Simulation summary

Compound	Space group	Case	Method	Remark	ω_max(Γ) [cm-1]	observed
W2NiPt	Pmm2	-	PET-OMat-S (machine-learned potential)	without LO-TO splitting	200	-
boron nitride (BN)	-	2D slab	PBEsol	without LO-TO splitting	1365	-
hexagonal GaBNAs	P-6m2, No. 187	-	PBE+D3(BJ)	without LO-TO splitting	908	-
cubic Na2PtH6	Fm-3m, No. 225	+3% biaxial strain in the (001) plane, other dimensions held	PBEsol	without LO-TO splitting	2108	-
cubic CuAl	Pm-3m, No. 221	on the lattice of NiAl	LDA	without LO-TO splitting	322	-
cubic cadmium selenide	F-43m, No. 216	+1.5% biaxial strain in the (111) plane, other dimensions held	PBEsol	without LO-TO splitting	160	unstrained CdSe (zincblende, F-43m): zone-centre TO phonon = 169 cm⁻¹ (300 K)
tetragonal zirconium oxysulfide	P4/nmm, No. 129	-	PBEsol	without LO-TO splitting	568	-
tetragonal InGaAl2P4	P-4m2, No. 115	-	LDA	without LO-TO splitting	460	-
CuAu-ordered GaAlN2	-	-2% biaxial strain in the (001) plane	vdW-DF	without LO-TO splitting	687	-
TiAsCl	P3m1	-1% biaxial strain in the (0001) plane	PET-OMAD-S+D3(BJ) (machine-learned potential)	without LO-TO splitting	314	-
hexagonal KLiTe2	P6_3/mmc, No. 194	-	PBE	without LO-TO splitting	194	-
cubic YRh3C	Pm-3m, No. 221	-1.5% uniaxial strain along [111]	PET-OMAD-S (machine-learned potential)	without LO-TO splitting	379	-
orthorhombic Sn3HfO8	Cmmm, No. 65	-	r2SCAN	without LO-TO splitting	778	-
hexagonal Sc4AgPb	P-6m2, No. 187	-	SevenNet-0 (machine-learned potential)	without LO-TO splitting	217	-
trigonal Hf4S7Se	P3m1, No. 156	-	PET-MAD-S 1.6+D3(BJ) (machine-learned potential)	without LO-TO splitting	328	-
HgHF	F-43m	-	PBE	without LO-TO splitting	211	-
ε-iron monosilicide	-	at 12 GPa	PBE	without LO-TO splitting	500	FeSi (cubic B20, P213) at ambient pressure: highest zone-centre phonon = 454 cm⁻¹ (single crystal, 4 K, far-infrared reflectivity)
tetragonal BaZrO2I2	P4mm, No. 99	-	SevenNet-0+D3(BJ) (machine-learned potential)	without LO-TO splitting	464	-
trigonal CdZnSeTe	P3m1, No. 156	+1% biaxial strain in the (0001) plane, other dimensions held	PBEsol	without LO-TO splitting	180	-
dhcp aluminum	-	at 6 GPa	optB88-vdW	without LO-TO splitting	325	-
tetragonal Zn2SSe	P-4m2, No. 115	+2.4% biaxial strain in the (110) plane	PBE	without LO-TO splitting	266	-
orthorhombic RuFe	Cmmm, No. 65	-	PET-OMat-S (machine-learned potential)	without LO-TO splitting	258	-
Hg4SSe2Te	P3m1	-	Stillinger-Weber (force field)	without LO-TO splitting	330	-
lonsdaleite (carbon)	P6_3/mmc, No. 194	-	SCC-DFTB (tight binding)	without LO-TO splitting	1422	C (diamond, Fd-3m): highest zone-centre phonon = 1332 cm⁻¹ (single crystal, Raman)